We ran HSE06 on C on O's site in BaGe4O9 in P321 (site 6g at 0.25 0.51 0.33) (remark: further charges may be stable; The perfect crystal gains by a distortion that a defect or a carrier set off in another calculation, so it is probably unstable at 0 K, and these numbers are for the undistorted form) and found that its transition level above valence band (+4/+2) is 2.21 eV, its transition level below conduction band (+4/+2) is 3.05 eV, its transition level above valence band (+2/0) is 2.68 eV, its transition level below conduction band (+2/0) is 2.58 eV, its transition level above valence band (0/-1) is 4.19 eV and its transition level below conduction band (0/-1) is 1.07 eV.
When a Se vacancy defect in ZnCdSe2 in #122 is calculated with DD-RSH-CAM (remark: further charges may be stable), the transition level above valence band (+2/0) is 1.42 eV and the transition level below conduction band (+2/0) is 1.04 eV.
We ran r2SCAN on an Al4B6O15(10-10) slab in #146 (O termination above B (out of BO2), O, BO (out of B4O4) and O, from the bulk band edges) and found that its ionization potential is 8.58 eV.
We ran HSE06 on Al on Hf's site in Cs2HfF6 in P-3m1 (remark: further charges may be stable) and found that its transition level above valence band (0/-1) is 2.32 eV and its transition level below conduction band (0/-1) is 7.26 eV.
We ran r2SCAN with HSE06 band edges on interstitial P in RbNaZn2P2 in P-3m1 (in the growth that favours it most) (remark: further charges may be stable) and found that its formation energy with Fermi level in mid gap is 1.38 eV.
When a SnAg2BaTeSe3(-111) slab in #1 (Se termination above Se and AgSn, from the bulk band edges) is calculated with HSE06, the electron affinity is 4.03 eV.
Experimentally, CdS (P63mc) has an electron affinity of 4.8 eV (single crystal, photoemission). When a NaCl-type CdS(111) slab (half a plane of S termination above Cd, from the bulk band edges) is calculated with r2SCAN, the electron affinity is 6.01 eV.
When a MoAs2(001) slab in #12 (As termination above Mo) is calculated with r2SCAN, the outer atoms move out from slab middle (As) is -0.38 Å.
We ran r2SCAN on a Cs2H2SiP4O14(100) slab in #2 (HO2 termination above O, CsO3, Cs, 2 P, P, P and 4 O) and found that its surface energy is 0.22 J/m2.
When Sb on Ge's site in BaCu2GeS4 in P3121 is calculated with HSE06, the transition level above valence band (+1/0) is 1.29 eV, the transition level below conduction band (+1/0) is 1.10 eV, the transition level above valence band (0/-1) is 1.54 eV and the transition level below conduction band (0/-1) is 0.85 eV.
We ran r2SCAN+rVV10 with HSE06 band edges on N at the Se position in Sr4Se3S in #123 (2g site at (0, 0, 0.25)) and found that its transition level above valence band (+1/0) is 0.38 eV, its transition level below conduction band (+1/0) is 2.72 eV, its transition level above valence band (0/-1) is 1.46 eV and its transition level below conduction band (0/-1) is 1.64 eV.
When ZB InAs is calculated with r2SCAN+rVV10 with HSE06 band edges, the p type limit above valence band is -0.75 eV and the n type limit below conduction band is -1.23 eV.
When Nb on V's site in V2O5 in Pnma (site 4c at 0.37 0.25 0.02) is calculated with r2SCAN+rVV10 with HSE06 band edges, the transition level above valence band (+2/0) is 1.13 eV and the transition level below conduction band (+2/0) is 2.43 eV.
We ran r2SCAN on a CaBa2SeO6(100) slab in #225 (O termination above 2 Ba, from the bulk band edges) and found that its ionization potential is 4.19 eV.
When an In4AuRh(100) slab in #123 (AuIn2 termination above RhIn2) is calculated with r2SCAN, the work function is 4.31 eV.
We ran r2SCAN with HSE06 band edges on F at the Te position in skutterudite Co2Ge3Te3 in #148 (Wyckoff site 18f, x = 0.02, y = 0.18, z = 0.33, optimal growth conditions for forming this defect) (remark: further charges may be stable) and found that its formation energy with Fermi level in mid gap is 2.19 eV.
When Cl at the O position in NbLiO2 in #160 (at (0, 0, 0.42), Wyckoff 3a) is calculated with r2SCAN with HSE06 band edges (remark: further charges may be stable), the unpaired electrons (charge +1) is 0.00 and the unpaired electrons (charge 0) is 1.
We ran r2SCAN+rVV10 with HSE06 band edges on Sb on Al's site in InAlSb2 in P-4m2 and found that its transition level above valence band (+2/+1) is 0.21 eV, its transition level below conduction band (+2/+1) is 1.05 eV, its transition level above valence band (+1/0) is 0.62 eV and its transition level below conduction band (+1/0) is 0.64 eV.
When vacancy-assisted diffusion of substitutional Ga on Si sites in 4H-SiC (q=-1, unpaired electrons: 2) is calculated with HSE06 (remark: this method missed its lab check), the migration barrier (within the (0 0 1) plane) is 5.51 eV.
We ran r2SCAN on the (111) surface of CuCr2S4 in Fd-3m (ending in Cu over 3 S) and found that its work function is 5.92 eV.
We ran r2SCAN+rVV10 on the (100) surface of CdBeTe2 in Pmc21 (ending in CdTe over BeTe, from the bulk band edges) and found that its electron affinity is 3.15 eV.
When a Ti vacancy defect in Ti2La2SiO9 in #12 (4g site at (0, 0.24, 0)) is calculated with r2SCAN with HSE06 band edges, the unpaired electrons (charge +3) is 1, the unpaired electrons (charge +2) is 0.00, the unpaired electrons (charge +1) is 1, the unpaired electrons (charge -1) is 1, the unpaired electrons (charge -2) is 0.00 and the unpaired electrons (charge -3) is 1.
When a chemically disordered alloy of Ca0.25Sr0.75MoO4 in #88 is calculated with r2SCAN, the mean nearest neighbour distances (Ca–O) is 2.50 Å and the mean nearest neighbour distances (Sr–O) is 2.58 Å.
When Cl at the O position in Ti3Sr2O8 in #12 (Wyckoff position 4i (0.4, 0, 0.53), at the chemical potential limit that most favours the defect) is calculated with r2SCAN with HSE06 band edges (remark: further charges may be stable), the formation energy with Fermi level in mid gap is -0.41 eV.
When a Ni2SrGe(0001) slab in #194 (half a plane of Sr termination above Ni) is calculated with r2SCAN, the outer atoms move out from slab middle (Sr) is -0.27 Å.
We ran r2SCAN on a Ba3Te4O11(01-1) slab in #2 (O termination above O, half a plane of O, Te and Te, from the bulk band edges) and found that its electron affinity is 2.37 eV.
When Al2Y4O9 in #14 is calculated with r2SCAN, the formation energy is -3.70 eV/atom.
We ran r2SCAN with HSE06 band edges on La at the Ca position in Ga2CaO4 in #33 (4a position (0.11, 0.0, 0), optimal growth conditions for forming this defect) and found that its formation energy with Fermi level at valence band top (charge +1) is -3.62 eV and its formation energy with Fermi level at valence band top (charge 0) is 1.21 eV.
We ran r2SCAN+rVV10 on a PdCs2I2Br4(101) slab in #139 (half a plane of I termination above Cs) and found that its work function is 5.44 eV.
When a monoclinic WO2(011) slab (O termination above O and W4O4) is calculated with r2SCAN+U, the surface energy is 1.65 J/m2.
When an Os2HoSi2(103) slab in #139 (Os termination above Si) is calculated with r2SCAN, the work function is 4.42 eV.
We ran r2SCAN+rVV10 on a chemically disordered alloy of GaTe0.886Se0.114 in #194 and found that its formation energy is -0.44 eV/atom.